Computed values

half-Heusler SnPtZr, uniaxial strain ε = -1.5% along [001] by BEEF-vdW (remark: without LO-TO splitting) → ω_max(Γ) 188 cm⁻¹
hexagonal RhMo₃ [#194], lattice parameters set to Ru₃Rh values by HISS+SOC → computed energy band gap 0.00 eV
monoclinic ZnHg₂CdS₄ [#8] by PET-OMat-S (machine-learned potential) → lowest optical phonon frequency at Γ (imaginary shown as negative) 24.57 cm⁻¹
monoclinic Sn₂Pb₂SeSTe₂ [#10] by DFT-PBEsol → isotropic shear modulus μ (Hill approximation) 29.03 GPa, Young's modulus E in the Hill approximation 73.27 GPa, Γ-point frequency of the computational cell's topmost phonon branch 176.1 cm⁻¹, Poisson's ratio νH in the Hill approximation 0.262, longitudinal sound velocity vl (polycrystalline) 3.514 km s⁻¹, aggregate shear-wave velocity VS 1.996 km s⁻¹
tetragonal NiRh₂Co [#119] by DFT (r2SCAN) → ΔHf 0.02 eV/atom
tetragonal GaInCuNaTe₄ [#82] by hybrid DFT (HSE06) → average volume per atom 32.5 Å³ per atom
rhombohedral ThNF [#166], biaxially strained by +0.75% in the (0001) plane by DD-RSH-CAM → computed energy band gap 4.25 eV [expt.: unstrained ThNF (R-3m): band gap = 3.0 eV (approximate experimental value)]
rhombohedral Cd₂Ir₃Zr₂ [#166], uniaxial strain ε = +2.4% along [1-100] by hybrid DFT (HSE06) → computed energy band gap 0.00 eV
orthorhombic Hg₃MgO₄ [#65] by DFT (r2SCAN) → theoretical density 10.64 g cm⁻³, average nearest-neighbour interatomic distance 2.223 Å, unit-cell edge length a 6.463 Å, b-axis length 10.18 Å, unit cell dimension c 3.275 Å, avg. NN distance at the Hg site (6 neighbors) 2.468 Å
cubic PbMn₄Nb [#216] by HSE12s → computed energy band gap 0.00 eV
trigonal Bi₂SrO₆ [#162] by SCAN+rVV10 → computed smallest valence-to-conduction band gap at the same k-point 1.869 eV
KAuC2 [P42/mmc], +2.4% biaxial strain in the (001) plane by EV93 → computed smallest valence-to-conduction band gap at the same k-point 2.551 eV
KAlTe2 [I-42d] by PET-OMAD-S+D3(BJ) (machine-learned potential) (remark: doubtful: it relaxed to a cell whose proportions differ from the given one's by over 8%) → ΔHf -0.66 eV/atom
SrCuGe [P63/mmc] by DFT-PBEsol (remark: without LO-TO splitting) → ω_max(Γ) 229 cm⁻¹
tetragonal GaAg₃Ca [#107] by PET-OMat-S (machine-learned potential) → lowest optical phonon frequency at Γ (imaginary shown as negative) 65.91 cm⁻¹
CdAl2GeN4 [I-42m], on the lattice of ZnAl2GeN4 by r2SCANh → computed energy band gap 3.74 eV
monoclinic ZnIn [#12] by DFT-PBEsol → theoretical density 7.459 g cm⁻³, average nearest-neighbour interatomic distance 2.835 Å, unit-cell edge length a 5.760 Å, b-axis length 3.336 Å, unit cell dimension c 4.584 Å, conventional-cell β 114.4 degrees
K2Tl3InBr6 [C2] by PET-OMat-S (machine-learned potential) → ΔHf -1.26 eV/atom
tetragonal Cd₂RbCsP₂ [#99], lattice parameters set to CsRbCd₂As₂ values by evGW0@PBEsol → computed energy band gap 0.94 eV
rhombohedral Sc₂CF₂ [#166], biaxially strained by +1.5% in the (0001) plane by r2SCAN+D3(BJ) → E_strain 5.639 meV/atom, mean in-plane stress σ∥ (positive = tensile) 4.559 GPa
tetragonal CrVMoTiC₂ [#99] by HSEsol → average volume per atom 10.7 Å³ per atom
rhombohedral Hg₃BeS₂Te₂ [#160] by DFT-PBEsol (remark: without LO-TO splitting) → ω_max(Γ) 577 cm⁻¹
trigonal Al₄GaInAs₆ [#156] by DFT (r2SCAN) → hole effective mass (harmonic mean over directions) 0.287 mₑ
rhombohedral Bi₃Al₃K₂CsH₃ [#146] by WC → average volume per atom 27.1 Å³ per atom